* tetragonal VPdNi2Ge2 (space group P4mm): LDA volume per atom 12.9 Å³/atom
* orthorhombic Y2IrSi (space group Amm2), +2% strain along [001], no Poisson relaxation: r2SCAN+SOC theoretical band gap 0.00 eV
* rhombohedral Ge2Bi2STe4 (space group R3m): rVV10 formation energy per atom -0.17 eV/atom
* orthorhombic V2SnWS8 (space group Pmm2): r2SCAN+D3(BJ) minimum optical phonon frequency ω_min at the Γ point (imaginary modes negative) 29.82 1/cm
* hexagonal Cu2Zn4GeSi (space group P-6m2): HSE06 volume per atom 15.2 Å³/atom
* orthorhombic AgAlO2: SCAN0 theoretical E_g (direct) 3.605 eV
* monoclinic BiSAt (space group P21/m): PBEsol formation energy per atom -0.45 eV/atom
* spinel Ni2GeO4, (001) plane strained biaxially by +2%: HSE06 volume per atom 10.2 Å³/atom
* trigonal HfSn2Te6 (space group P-3m1), (0001) plane strained biaxially by +2%: BEEF-vdW DOS near E_F (about ±0.2 eV) 0.385 states/eV per atom, strain energy 5.665 meV per atom, mean in-plane stress (negative in compression) 1.204 GPa
* Ti3Nb3W2Al4 (space group I4/mmm): PBEsol volume per atom 16.1 Å³/atom
* ZrTiNi6 (space group Cmmm): EAM (force field) transverse sound velocity v_t of the polycrystalline aggregate 2.402 km/s, elastic-constant Debye temperature T_D 346.8 K
* VNi5 (space group C2/m), +1.5% uniaxial strain along [001]: HSE06 theoretical band gap 0.00 eV
* LiAg2SO4F (space group P-42m): TPSS formation energy per atom -1.17 eV/atom
* tetragonal HfGe2N4 (space group I-42d): PET-MAD-S 1.6 (machine-learned potential) volume per atom 11.8 Å³/atom
* half-Heusler TiPtGe: RS-DDH theoretical E_g (direct) 2.158 eV
* tetragonal LaCoGa5 (space group P4/mmm): MACE-MPA-0 (machine-learned potential) formation energy per atom -0.45 eV/atom
* rhombohedral MgCd4Se5 (space group R3m), (0001) plane strained biaxially by +2.4%: PBEsol (remark: without LO-TO splitting) highest phonon wavenumber at q = 0 (without LO–TO splitting) 287 1/cm
* KRbAg2O4 (space group Amm2), at 10 GPa: r2SCAN0 theoretical E_g (direct) 3.708 eV
* orthorhombic Al3BP3Sb (space group Amm2): PBEsol (remark: doubtful) average ε_∞ 10.12, mean long-wavelength refractive index 3.181
* Ge7Si5C2 (space group R3m): PBEsol elastic stiffness coefficient c33 217.3 GPa, elastic stiffness coefficient c44 53.67 GPa, Poisson's ratio from the Hill-averaged bulk and shear moduli 0.246, H_V (empirical estimate) 8.274 GPa, longitudinal sound velocity v_l (polycrystalline) 6.149 km/s, transverse sound velocity v_t of the polycrystalline aggregate 3.567 km/s
* orthorhombic ReIr5 (space group Cmmm), (001) plane strained biaxially by +3%: PET-OMAD-S (machine-learned potential) minimum optical phonon frequency ω_min at the Γ point (imaginary modes negative) 61.38 1/cm
* orthorhombic MgTiO3 (space group Cmcm): TM volume per atom 9.7 Å³/atom [experiment: MgTiO3 (R-3): volume 10.26 Å³/atom (diffraction)]
* orthorhombic MgZnO2 (space group Pmmn), (100) plane strained biaxially by -1.5%: HSE06 theoretical E_g (direct) 4.989 eV [experiment: MgZnO2 (alloy, P63mc): band gap 4.5 eV (film)]
* rhombohedral Pb4SSe2Te (space group R3m), at 6 GPa: PET-OMAD-S (machine-learned potential) volume per atom 26.2 Å³/atom